DFT results

Calculations on CaMgOS (R3m, rhombohedral) (at 5 GPa) with GGA-PBEsol yield a change in volume of -5.029 %. With GGA-PBEsol, we obtain for MoRe2O9 (P4/mmm, tetragonal) a calculated band gap of 0.00 eV. Calculations on GeSi4C4Sn (Imm2, orthorhombic) (+2% biaxial strain in the (001) plane) with MACE-MPA-0 (machine-learned potential) yield a volume of 13.4 Å³/atom. With SevenNet-0 (machine-learned potential), we obtain for PbSrSn2O6 (P4/mmm, tetragonal) a bulk modulus of 144 GPa. With AM05, we obtain for beta-TaNO (P21/c, monoclinic) a volume of 10.6 Å³/atom. Measurements on TaNO (P21/c) find a volume of 10.76 Å³/atom (diffraction). Calculations on In3ScO6 (R3) with MACE-MPA-0+D3(BJ) (machine-learned potential) yield a lowest optical phonon at the zone centre (negative if imaginary) of 128.3 cm⁻¹. With MACE-MPA-0 (machine-learned potential), we obtain for Ti3V3GeSi2 (P-62m, hexagonal) a volume of 14.6 Å³/atom. With GGA-PBEsol, we obtain for Fe3PtNi (P4mm) (+1.6% uniaxial strain along [001]) a lattice constant a of 2.639 Å, a lattice constant c of 17.31 Å, a density of 11.60 g/cm³, a mean distance to the nearest neighbour of 2.503 Å, a shortest distance from Pt to its first shell of neighbours of 2.639 Å and a longest distance from Pt to its first shell of neighbours of 2.671 Å.